Calculated properties

PBEsol predicts that marcasite-type iron diselenide in #58 (+1% [001] uniaxial strain) (remark: without LO-TO splitting) has a highest Γ-point phonon frequency of 321 1/cm.

PET-OMAD-S (machine-learned potential) predicts that GaAl2PAs2 in Cm has an enthalpy of formation of -0.43 eV/atom.

PBEsol gives HfC (hafnium carbide) in #225 (in the TaC lattice) an electronic DOS in a window of about ±0.2 eV centered on the Fermi energy of 0.137 states/eV per atom, an intraband plasma frequency ω_p (isotropic average) of 3.601 eV and an orientation-averaged ρλ product of 27.18 10⁻¹⁶ Ω m².

PBEsol predicts that LiBaAs in P-6m2 (at 1 GPa) has a lattice parameter along the a axis of 4.464 Å, a lattice parameter c of 4.489 Å, a crystallographic density D_x of 4.699 g cm⁻³, a mean nearest-neighbour distance of 2.857 Å, a d_min(As–first shell) of 2.577 Å and a distance from As to its farthest first-shell neighbor of 2.577 Å.

PBEsol gives fluorite-type lutetium dihydride (+1.5% equibiaxial strain in (001)) a (ρλ)_ab of 13.71 10⁻¹⁶ Ω m², a product of resistivity and electron mean free path along the c direction of 14.26 10⁻¹⁶ Ω m², a total energy per atom referenced to zero strain of 2.350 meV atom⁻¹ and a mean in-plane normal stress in the tension-positive convention of 2.361 GPa.

PET-MAD-S 1.6+D3(BJ) (machine-learned potential) gives TiSiC2 in R3m (+1% biaxial strain in the (0001) plane) a mean atomic volume of 11.7 Å^3/atom.

r2SCAN+rVV10 predicts that ScAlN2 in P-4m2 (-2.4% biaxial strain in the (001) plane, other dimensions held) has a total energy per atom referenced to zero strain of 17.66 meV atom⁻¹ and a mean in-plane normal stress in the tension-positive convention of -9.890 GPa.

PBEsol predicts that zircon-type lutetium phosphate (at p = 3 GPa) has a single-crystal elastic constant C33 of 398.3 GPa, a single-crystal elastic constant C44 of 84.42 GPa, a Poisson's ratio (Voigt–Reuss–Hill average) of 0.313, a polycrystalline longitudinal sound velocity of 6.412 km s⁻¹, a polycrystalline shear wave velocity of 3.342 km s⁻¹ and a Debye characteristic temperature from elastic data of 497.1 K. Experimentally, LuPO4 (I41/amd) at ambient pressure has a C33 of 382 GPa (Brillouin scattering), a C44 of 84.6 GPa (Brillouin scattering), a Poisson's ratio of 0.31 (Hill average of elastic constants measured by Brillouin scattering), a longitudinal speed of sound of 6.4 km/s (as a Hill average, from the elastic constants), a transverse speed of sound of 3.351 km/s (single crystal, Hill average of earlier measured single-crystal elastic constants) and a Debye temperature of 495.1 K (single crystal, from elastic constants).

PBEsol gives sphalerite zinc telluride (-0.5% equibiaxial strain in (110)) a bulk modulus B of 54 GPa. In experiments on unstrained ZnTe (F-43m), the bulk modulus is 51 GPa.

RPBE gives rock salt zinc oxide in #225 a relative energy vs. the wurtzite polymorph of 171.6 meV atom⁻¹.

r2SCAN gives NiRuAl2 in #123 an enthalpy of formation of -0.74 eV/atom.

PBEsol predicts that ordered Cd0.5Zn0.5Se in #115 (-1% [001] uniaxial strain) has a single-crystal elastic constant C33 of 75.56 GPa, a single-crystal elastic constant C44 of 28.66 GPa, a total energy per atom referenced to zero strain of 0.306 meV atom⁻¹, a Poisson's ratio (Voigt–Reuss–Hill average) of 0.344, a polycrystalline longitudinal sound velocity of 3.939 km s⁻¹ and a polycrystalline shear wave velocity of 1.923 km s⁻¹.